Within DFT-PBEsol, In1 N2 Sc1 (Pmmn, #59) is found to have a calculated bandgap energy of 1.72 eV.

an Al1 As4 B1 Ga2(11-20) slab (P3m1, #156) (film thickness 9.6 Å) was studied in DFT-r2SCAN, where its calculated smallest valence-to-conduction band gap at the same k-point equals 1.232 eV.

Cd4Te3Se (P-43m) was studied in PBE0@PBE, where its calculated bandgap energy equals 1.90 eV.

An atomically thin sheet of S3 Se1 W2 (Cm, #8) (thickness of 5 layers) was studied in r²SCAN+rVV10 (remark: doubtful: it includes the strain energy of another functional's geometry), where its cleaving energy equals 0.38 J m⁻².

Within HSE06@PBE, a sheet of BiSbI6 (R3) (2 layers) is found to have a CBM depth below vacuum of 3.70 eV.

Within rev-vdW-DF2, an atomically thin sheet of Hf3 S1 Se5 (R3, #146) (thickness of 2 layers) is found to have a calculated bandgap energy of 0.54 eV.

Within DFT-PBEsol, zinc-blende aluminium arsenide is found to have an average volume per atom of 23.0 Å3/atom. Experiment gives it a volume of 22.67 Å³/atom (diffraction).

Within DFT-PBEsol, S substituting for Sb in In2PSb (P3m1) (25% S) (remark: doubtful) is found to have a D(E) averaged from about 0.4 eV below to about 0.4 eV above E_F of 0.204 states/eV per atom.

Within DFT-PBE, an O4 Ru1 W1(100) slab (Cmmm, #65) (film thickness 3.4 Å) is found to have a WF of 5.91 eV.

Within DFT-PBEsol, neutral hydrogen in an interstitial position (H_i) in C1 W1 Zr1 (P3m1, #156) (27 atoms per supercell) is found to have a D(E) averaged from about 0.4 eV below to about 0.4 eV above E_F of 0.506 states/eV per atom.

Within PW91, a Heusler TiCo2Mn(110) slab (film thickness 8.3 Å) (remark: doubtful) is found to have a D(E) averaged from about 0.2 eV below to about 0.2 eV above E_F of 0.773 states/eV per atom, a spin polarisation of the electronic states near the Fermi level of -6.31 % and a largest atomic spin magnetic moment of 3.351 Bohr magnetons.

Within DFT (LDA), I1 P1 Zr1 (P3m1, #156) (remark: without LO-TO splitting) is found to have a highest phonon wavenumber at q = 0 (without LO–TO splitting) of 325 cm-1.

Within PBE+D3(BJ), a neutral H interstitial in MoVS4 (P-6m2) (24-atom cell) is found to have a D(E) averaged from about 0.4 eV below to about 0.4 eV above E_F of 0.275 states/eV per atom.

Within DFT-PBEsol, tellurium substituting for bismuth (Te_Bi) in half-Heusler MgCuBi (substituted fraction x = 1/8) (remark: doubtful) is found to have a ΔE_sub of -0.08 eV.

The (001) surface of In (I4/mmm) (9.1 Å film) was studied in DFT-PBE (remark: doubtful), where its D(E) averaged from about 0.2 eV below to about 0.2 eV above E_F equals 0.580 states/eV per atom.

an Al1 In2 Sb3(100) slab (I-4m2, #119) (film thickness 9.1 Å) was studied in rev-vdW-DF2, where its calculated bandgap energy equals 0.75 eV.

Within DFT-PBEsol, As1 Bi2 Ga3 (Imm2, #44) (remark: doubtful) is found to have a D(E) averaged from about 0.2 eV below to about 0.2 eV above E_F of 0.061 states/eV per atom.

Within LAK, a neutral Pb vacancy (next to 3 S and 3 Se) in Pb3SSeTe (P3m1) (24-atom cell) is found to have a calculated maximum bandgap in the neighbourhood of the Fermi energy of 1.198 eV and a calculated gap between the highest occupied and lowest unoccupied levels of 0.000 eV.

low quartz (silicon dioxide) was studied in PET-MAD-S 1.6 (machine-learned potential), where its average volume per atom equals 12.6 Å3/atom. In the lab, it shows a volume of 12.55 Å³/atom (diffraction).

Within r²SCAN0, phosphorus substituting for selenium (P_Se) (site 1 of 5) in S1 Se1 Sn1 (P3m1, #156) (6.67% P doping) (remark: doubtful: the run may have ended in a false, metastable or unconverged electronic or spin state) is found to have a calculated maximum bandgap in the neighbourhood of the Fermi energy of 1.109 eV, a calculated gap between the highest occupied and lowest unoccupied levels of 0.000 eV, a net spin magnetisation per cell of 0.000 Bohr magnetons and a largest atomic spin magnetic moment of 0.000 Bohr magnetons. In the lab, S1 Se1 Sn1 (alloy, P-3m1) shows a band gap of 1.59 eV (nanostructure, diffuse reflectance).

KCrS2 (potassium chromium disulfide) (R-3m, #166) was studied in DFT-r2SCAN, where its a-axis length equals 3.648 Å, its c-axis lattice parameter equals 21.25 Å, its crystal density equals 3.157 g/cm^3, its average nearest-neighbor distance equals 2.617 Å and its smallest interatomic separation equals 2.455 Å. Experimentally, it has a = 3.62, c = 21.2 Å (F5_1 type).

A sheet of MoSeTe (P-3m1) (4 layers) was studied in HSE06@PBE, where its calculated smallest valence-to-conduction band gap at the same k-point equals 1.848 eV.

The (001) surface of InScO3 (C2/m) (6.6 Å film) was studied in optB88-vdW, where its ionization energy equals 6.87 eV.

a Mo3 Te3 Tl1(0001) slab (P63/m, #176) (film thickness 9.1 Å) was studied in DFT-PBEsol, where its CBM depth below vacuum equals 4.37 eV.